Calculated properties

formula & theory & mean atomic volume [Å³ per atom] & measured \\
\hline
NaCl-type YSe & DFT (PBE) & 24.0 & volume = 23.76 Å³/atom (diffraction) \\